DFT results

crystal	symmetry	case	observed	method	remark	result
Hg2SeS	P-4m2	-	-	rev-vdW-DF2	-	incompressibility 49 GPa
Ga3AlSb4	Pmm2	-0.75% uniaxial strain along [010]	-	DFT (PBEsol)	-	strain energy per atom 0.463 meV atom⁻¹; uniaxial normal stress (compression negative) -0.630 GPa
Ba2ZrTiO6	P4/mmm, No. 123	-	-	r2SCAN meta-GGA	doubtful	hole effective mass (harmonic mean over directions) 1.347 m₀
In3Al3P5As	Pmm2, No. 25	-	-	MACE-MPA-0 (machine-learned potential)	-	ΔHf -0.41 eV per atom
Ga4Al2P5As	Pmm2	-1.5% uniaxial strain along [010]	-	GFN1-xTB (tight binding)	-	strain energy per atom 1.553 meV atom⁻¹; uniaxial normal stress (compression negative) -1.520 GPa
GeSi2O6	C2	+2.4% uniaxial strain along [100]	-	DFT (PBEsol)	-	average electron effective mass 0.53 m₀
Cs6NiO4	P6_3mc, No. 186	-	-	PBE+U	-	ΔHf -1.14 eV per atom
HgCdSe2	P3m1, No. 156	under 1 GPa	-	SevenNet-l3i5 (machine-learned potential)	-	lowest optical-branch frequency at the BZ center (negative for an imaginary mode) 25.56 cm^-1
Ga6TeSe2S3	-	isolated sheet, uniaxial strain εxx = -1.6%, x ∥ shortest lattice vector	-	r2SCAN meta-GGA	-	hole effective mass (harmonic mean over directions) 0.266 m₀; strain energy per atom 1.975 meV atom⁻¹; uniaxial stress (tension positive) -1.250 N/m
PdSi	Pm-3m	-	PdSi (Pnma): formation enthalpy -57.8 kJ/mol	DFT-LDA	-	ΔHf -0.35 eV per atom
Sn3GeSi2N8	Pm, No. 6	-	-	GLLB-SC	doubtful	hole effective mass (harmonic mean over directions) 2.159 m₀
InGaS2	R3m, No. 160	-	-	LDA (VWN)	-	average electron effective mass 0.14 m₀
PtTe2	P-3m1	-	PtTe2 (1T monolayer, P-3m1): band gap 0.51 eV (monolayer, film, scanning tunneling spectroscopy)	HSE03	-	calculated VBM–CBM gap 0.00 eV
K2Au2I3Br3	Fmm2, No. 42	-	-	SevenNet-0 (machine-learned potential)	-	volume 38.4 Å3/atom
RbBr2I	P4/mmm	-	-	DFT-LDA	-	calculated minimum vertical band gap 1.210 eV
La2NiGeO6	R-3, No. 148	-	-	r2SCAN meta-GGA	-	largest on-site spin moment 1.660 Bohr magnetons